First-principles data

WCl$_6$ in Im$\bar{3}$m ((001) plane strained biaxially by +1%, remaining dimensions unchanged) was studied in LDA, where its calculated smallest direct gap equals 1.962 eV. Within PBE, HfZrMo$_2$O$_8$ in C222 is found to have a net moment of 0.29 μB per atom. Within LDA, NaBiO3 in R3c (remark: doubtful) is found to have a lattice constant c of 14.08 Å and a mean distance from the Bi site to its 6 nearest neighbours of 2.109 Å. Within GLLB-SC, Cu$_2$S in Pn$\bar{3}$m is found to have a mean electron mass of 0.30 electron masses. CuHg$_3$S$_4$ in Pmm2 ((010)-plane biaxial strain: -2%) was studied in PBE, where its density of states within about 0.2 eV of the Fermi level equals 0.385 states/eV per atom. Pt in Fm$\bar{3}$m was studied in GFN1-xTB (tight binding), where its elastic constant C11 equals 198.6 GPa, its elastic constant C12 equals 188.8 GPa and its elastic constant C44 equals -15.35 GPa. In the lab, it shows a C11 of 346.7 GPa (single crystal, 300 K), a C12 of 250.7 GPa (fcc, 298 K) and a C44 of 76 GPa (fcc). HfMo$_2$N$_3$ in C2/m was studied in PBEsol, where its lowest optical phonon at the zone centre (negative if imaginary) equals 129.7 cm⁻¹. orthorhombic tridymite (SiO$_2$) in C222$_1$ ((001) plane strained biaxially by +1.5%, remaining dimensions unchanged) was studied in PBEsol (remark: without LO-TO splitting), where its top optical phonon equals 1239 cm⁻¹. In the lab, unstrained SiO2 (P42/mnm) shows a highest zone-centre phonon of 966.2 cm⁻¹ (Raman).